SCAN0 predicts that rock-salt CdS (Fm-3m) (biaxially strained by +2% in the (111) plane) has a calculated smallest direct gap of 3.382 eV. Measurements on unstrained CdS (P63mc) find a band gap of 2.58 eV (at 1.3 K).
DFT (r2SCAN) predicts that Th2N2Se (P-3m1) has a calculated smallest direct gap of 1.889 eV.
hybrid DFT (HSE06) gives Ag2GaAlO4 (P-6m2) a calculated smallest direct gap of 3.637 eV.
hybrid DFT (HSE06) predicts that Al2GaP2Sb (I-4m2) (-3.6% axial strain in the [001] direction) has a calculated smallest direct gap of 1.637 eV.
GW (G0W0 from r2SCAN) gives Pb3SnF4Br4 (Cm) (-0.8% axial strain in the [010] direction) a calculated smallest direct gap of 3.735 eV.
r2SCANh gives Al2CdGeN4 (I-42m) (using the ZnAl2GeN4 cell parameters) a calculated smallest direct gap of 3.768 eV.
mBJ gives TlLiCd3O4 (Cm) a calculated smallest direct gap of 2.199 eV.
WC predicts that SnSrK2S4 (I-42m) (biaxially strained by -4.5% in the (001) plane) has a calculated smallest direct gap of 2.304 eV.
optB86b-vdW gives scheelite SrWO4 (I41/a) (+1.5% uniaxial strain along [110]) a calculated smallest direct gap of 4.481 eV.
OFR2 predicts that Zn3Be2SSe4 (R3m) has a calculated smallest direct gap of 2.150 eV.
GW (G0W0 from r2SCAN) predicts that Al2S3 (Pbcn) has a calculated smallest direct gap of 4.114 eV. When Al2S3 (P61) is measured, the band gap is 4.1 eV.
DD-PBE0 predicts that MgCdSSe (P3m1) (-1.5% biaxial strain in the (0001) plane) has a calculated smallest direct gap of 2.514 eV.